Crystal & Symmetry & System & Method & Volume per atom [Å³/atom] & observed \\
\hline
lithium cyanide & Pmmn & - & GGA-PBEsol & 11 & LiCN (Pnma): volume 17.69 Å³/atom (diffraction) \\
RuRhZnSn & F-43m & - & r²SCAN+rVV10 & 15 & - \\
SrAs2O6 & P-31m & - & GGA-PBEsol & 12 & - \\
In3BP4 & P-4m2 & - & DFT-LDA & 21 & - \\
Zn2SnPbSb4 & I-4 & at 1.5 GPa & r2SCAN meta-GGA & 31 & - \\
NbMo2Si6 & C222 & -2% biaxial strain in the (001) plane & r²SCAN+rVV10 & 13 & - \\
HfZrTiS6 & Cm & - & HSE06+D3(BJ) & 20 & - \\
ordered Ba0.5Sr0.5PdAs & P-3m1 & - & optB88-vdW & 25 & - \\
Zr2Ir3In2 & R-3m & - & mBEEF & 19 & - \\
TiBr2Cl & P1 & - & rVV10 & 26 & - \\
LaCuOS & P4/nmm & - & GGA-PBEsol & 16 & volume 17.00 Å³/atom (diffraction) \\
RuPt & P4/mmm & - & DFT-LDA & 14 & - \\
γ-germanium nitride & Fd-3m & - & mBEEF & 10 & - \\
ZrRuIrSi2 & I-4m2 & - & DFT-LDA & 15 & - \\
ZrRuS & F-43m & - & AM05 & 17 & - \\
WRh2Cu & Pmmm & - & SOGGA11 & 14 & - \\